Calculated properties

| Crystal | Symmetry | Theory | Result | measured |
|---|---|---|---|---|
| NiMn2O6 | Pnnm | r2SCAN+U | computed E_g^dir 1.88 eV | - |
| Cs2NaEuBr6 | #225 | r2SCAN+rVV10 | computed E_g^dir 0.32 eV | - |
| LiYTeSe | #160 | HSE06 | computed E_g^dir 3.01 eV; crystal density 4.89 g/cm3; E_compound − E_competing phases 15 meV per atom | - |
| Rb2ZnSiS4 | #5 | HSE06 | computed E_g^dir 4.30 eV; crystal density 2.82 g/cm3; E_compound − E_competing phases 9 meV per atom | - |
| Li4SrP2 | #166 | LAK | computed E_g^dir 2.52 eV | - |
| Mn3O2S | #20 | PBE | computed E_g^dir 1.09 eV | - |
| CsCd3ScTe5 | #160 | HSE06 | computed E_g^dir 1.95 eV | - |
| CsBa2YPa2O9 | #164 | HSE06 | computed E_g^dir 5.34 eV | - |
| Be3As2 | #142 | HSE06 | computed E_g^dir 1.23 eV | - |
| CaLu2HfO6 | #4 | r2SCANh | computed E_g^dir 6.42 eV; computed energy gap including spin-orbit interaction 6.36 eV; crystal density 8.60 g/cm3; E_compound − E_competing phases 51 meV per atom | - |
| RbLiAg3Cl5 | #1 | HSE06 | computed E_g^dir 3.30 eV; crystal density 3.75 g/cm3; E_compound − E_competing phases 24 meV per atom | - |
| NaB2F7 | #5 | HSE06 | computed E_g^dir 10.63 eV | - |
| LiMnRuCl6 | #5 | r2SCAN+U+rVV10 | computed E_g^dir 0.52 eV | - |
| Cu3PS4 | #121 | HSEsol | computed E_g^dir 2.44 eV; crystal density 4.29 g/cm3; E_compound − E_competing phases 9 meV per atom | - |
| Rb2LiGaF6 | #225 | HSE06 | computed E_g^dir 8.97 eV | - |
| Sn2P2S6 | Cc | HSE06 | computed E_g^dir 2.98 eV | - |
| Be2AlCN | Pnma | r2SCAN | computed E_g^dir 1.99 eV | - |
| Bi4BrCl3 | #8 | HSE06 | computed E_g^dir 1.18 eV | - |
| Ba3Bi2O6 | #139 | HSE06 | computed E_g^dir 1.67 eV | - |
| Ba3SrFeO5 | #63 | r2SCAN+U | computed E_g^dir 1.93 eV | - |
| SrCdMn2O6 | #31 | r2SCAN+U | computed E_g^dir 1.13 eV | - |
| Ba2P2S6 | #14 | HSEsol | computed E_g^dir 4.18 eV; crystal density 3.47 g/cm3; E_compound − E_competing phases -62 meV per atom | band gap = 4.3 eV (powder, 295 K, UV-vis diffuse reflectance) |
| calcite-type SrCO3 | - | HSE06 | computed E_g^dir 6.69 eV | - |
| Mn2TlAsTe | P4/mmm | r2SCAN+rVV10 | computed E_g^dir 1.07 eV | - |
| CsMoP2S7 | #5 | r2SCAN | computed E_g^dir 1.43 eV | - |
| CsLiCrO4 | F-43m | HSE06 | computed E_g^dir 4.49 eV | - |
| K3BAs2 | #71 | HSE06 | computed E_g^dir 2.36 eV | - |
| scheelite-type HfGeO4 | - | HSE06+D3 | computed E_g^dir 6.50 eV; crystal density 8.61 g/cm3; E_compound − E_competing phases -20 meV per atom | - |
| Pb2P2Se6 | P21/c | HSE06 | computed E_g^dir 2.42 eV | - |
| TlVS3 | #186 | HSE06 | computed E_g^dir 0.22 eV | - |
| CuAlPN3 | #20 | r2SCANh | computed E_g^dir 3.01 eV; crystal density 4.64 g/cm3; E_compound − E_competing phases 26 meV per atom | - |
| M'-type LuTaO4 | - | r2SCANh | computed E_g^dir 5.91 eV; crystal density 9.81 g/cm3; E_compound − E_competing phases -65 meV per atom | LuTaO4 (phase not stated): density = 9.75 g/cm³ |